Calculated properties

wurtzite beryllium monoxide in P63mc, hexagonal
functional: PBE
lattice constant a: 2.712 Å
lattice constant c: 4.404 Å
measured: a = 2.698 Å

Ba5In4Te4S7 in Imm2, orthorhombic
functional: r2SCAN
lattice constant a: 4.410 Å
lattice constant b: 39.483 Å
lattice constant c: 7.431 Å
measured: a = 4.376, b = 39.11, c = 7.345 Å (293 K, diffraction, on the paper's own axes)

rutile plumbic oxide
functional: PBEsol
lattice constant a: 4.998 Å
lattice constant c: 3.409 Å
measured: a = 4.946, c = 3.379 Å (rutile)

strontium yttrium niobate in P21/c, monoclinic
functional: r2SCAN+D4
lattice constant a: 5.795 Å
lattice constant b: 5.875 Å
lattice constant c: 10.046 Å
cell angle β: 125.02 degrees

ferrosilite (iron(II) metasilicate) in Pbca, orthorhombic
functional: rev-vdW-DF2
remark: it relaxed far from the starting structure
lattice constant a: 5.313 Å
lattice constant b: 19.046 Å
lattice constant c: 8.776 Å
measured: a = 5.237, b = 18.418, c = 9.078 Å (297 K, diffraction, on the paper's own axes)

Bi2Ge3O9 in P63/m, hexagonal
functional: r2SCAN
lattice constant a: 7.001 Å
lattice constant c: 9.904 Å
measured: a = 7.006, c = 9.786 Å (diffraction)

Tl2S in R3
functional: HSEsol
lattice constant a: 12.086 Å
lattice constant c: 18.349 Å
measured: a = 12.2, c = 18.17 Å (distorted anti-CdI2 type)

monoclinic lithium metaborate
functional: PBEsol
lattice constant a: 5.793 Å
lattice constant b: 4.362 Å
lattice constant c: 6.470 Å
cell angle β: 113.53 degrees
measured: a = 5.853, b = 4.346 Å (monoclinic, infinite BO2 chains, single crystal, P2_1/c setting, single-crystal XRD, on the paper's own axes)